Computed values

magnesium tantalum nitride (MgTaN₂) in P6₃/mmc
functional: r2SCAN
V/N: 10.6 Å³/atom

Ta₃HfIn₃Ba₅O₁₈ in C2/m
functional: r2SCAN
theoretical density: 7.94 g cm⁻³
energy above the convex hull of competing phases: 28 meV per atom
atomization energy per atom: 6.29 eV per atom

strontium molybdenum oxide (Sr₃MoO₆) in P2₁/c
functional: r2SCAN
V/N: 14.2 Å³/atom

Ga3AlTa2Sb2O16 in P2, carriers: electrons
functional: HSE06
HSE06 electron effective mass along the lightest direction: 0.38 m₀
effective mass m* of electrons along the axis of largest mass from the HSE06 hybrid functional: 2.15 m₀
assured electron DOS mass m_de calculated with the HSE06 hybrid functional: 0.64 m₀
electron complexity factor (HSE06): 1.1
assured electron Fermi-surface complexity factor N_v*K* at the HSE06 level: 1.1
smallest HSE06 direct gap between the first and second conduction bands near the band edge: 0.41 eV

Cu₅O₅N in P1̄
functional: r²SCAN+U+rVV10
calculated VBM–CBM gap: 1.07 eV

GaCd₂AgSe₂S₂ (0 1 0) in Cm
functional: r2SCAN
r2SCAN E_ads(CH₄, molecular): -0.13 eV

Ni₄GeB in Pnma
functional: r2SCAN
net spin moment: 0.00 μB/atom

Mo2C in Pbcn, (100) surface, sites: 1
functional: RPA, on RPBE's structures
RPA adsorption energy of H: -0.96 eV

Cu₂KBS₃ (0 0 1) in Pnma
functional: r²SCAN+rVV10
specific surface energy: 0.40 J/m^2

Ag2ZnSnS4 in I-4
functional: r2SCAN
net spin moment: 0.00 μB/atom

KCo20As6 in P-3m1
functional: r2SCAN
area-weighted mean surface energy from the Wulff construction: 1.05 J/m^2
percentage area of the main crystallographic form in the equilibrium habit: 66 %
flatness of the equilibrium crystal shape: 1
equilibrium crystal shape (ECS) elongation: 1.57
sphericity of the Wulff shape: 0.90
formation energy ΔE_f for a 5 nm crystallite: 0.079 eV per atom

manganese chloride (MnCl₂) in P3̄m1, scheme: MBD-FI, parts: layers
functional: HSE06 without dispersion (on r²SCAN+rVV10's structures)
exfoliation energy per unit area from dispersion-uncorrected HSE06: -2.7 meV/Å²

CsNi₂GeO₇As in R3̄
functional: r²SCAN+U+rVV10
calculated smallest direct band-gap energy E_g,dir: 3.48 eV

thallium copper tin selenide (Tl₂Cu₂SnSe₄) in Ibam
functional: r²SCAN+rVV10
modulus of rigidity: 12 GPa
modulus of elasticity in tension: 33 GPa

claudetite I (As₂O₃)
functional: r²SCAN+D4
net spin moment: 0.00 μB/atom

B2 GaRu in Pm3̄m
functional: r2SCAN
theoretical density: 10.52 g cm⁻³
energy above the convex hull of competing phases: 5 meV per atom
atomization energy per atom: 4.89 eV per atom
DOS(E_F): 0.88 per eV per atom

cobalt oxide (Co₃O₄) in Fd3̄m, (1 0 0) slab
functional: r²SCAN+U
specific surface energy: 2.70 J/m^2

lutetium telluride (Lu₄Te₅) in I4/m
functional: r2SCAN
K_0: 52 GPa

Ti7Cd2Al2C4 in P-3m1
functional: r²SCAN+rVV10
calculated VBM–CBM gap: 0.00 eV

NbSb2 in C2/m, interstitial O
functional: r2SCAN
change in total magnetization of the cell upon insertion of one O atom: 0.00 μB

lanthanum tantalum nitride (La₃Ta₃N₈) in P2₁/c, (1 0 0) slab
functional: r2SCAN
specific surface energy: 1.40 J/m^2

LiB₃₈N₃₈ in P3̄
functional: r²SCAN+rVV10
theoretical density: 2.34 g cm⁻³
energy above the convex hull of competing phases: 19 meV per atom
atomization energy per atom: 6.87 eV per atom

calcium iridium copper arsenide (Ca₆IrCu₅As₆) in P6̄2m, (112̄2) slab
functional: RPBE
DFT-RPBE adsorption energy E_ads of C: 2.14 eV

thorium arsenide (ThAs₂) in Pnma, (2 1 0) slab
functional: r2SCAN
remark: on (210), with the saddle 0.21 eV below the gas
dissociative adsorption barrier of gas-phase NH₃ (r2SCAN): 0.00 eV

ordered MgSe₀.₇₅S₀.₂₅ in Pm3̄m
functional: r2SCAN
net spin moment: 0.00 μB/atom

magnesium titanium carbide (Mg₂Ti₂C) in P3̄m1, (0001) slab
functional: r2SCAN
electron work function: 4.23 eV

gold tantalum tungsten oxide (AuTaWO₆) in C222₁, (0 1 0) slab, on: cation
functional: r²SCAN+U
cation-site H₂O adsorption energy: -0.93 eV
cation-site NH₃ adsorption energy: -1.60 eV
ΔΔE_ads(H₂O − NH₃) at a metal/metalloid ion site: 0.68 eV

Cr₂GeC MAX phase (101̄0) in P6₃/mmc
functional: PBEsol
electron work function: 4.36 eV

intermetallic Li₄Pt₂₁Cu₁₄ in C2/m
functional: r2SCAN
modulus of rigidity: 77 GPa
modulus of elasticity in tension: 204 GPa

La2TeO6 in P321
functional: G0W0 with the Bethe-Salpeter equation (from r²SCAN)
calculated optical band gap (G0W0-BSE): 4.99 eV
G0W0-BSE energy of the first direct exciton: 4.99 eV
calculated binding energy of the exciton associated with the optical gap: 0.56 eV
expt.: La2TeO6 (P212121): optical gap = 4.3 eV (roughly, at an unstated temperature, from a diffuse-reflectance Tauc plot, on a powder)

titanium silicide (Ti₂Si) in Pnma
functional: r2SCAN
remark: the magnetic order is undecided
net spin moment: 0.00 μB/atom

TiWN2 in R3m
functional: r2SCAN
modulus of rigidity: 192 GPa
modulus of elasticity in tension: 482 GPa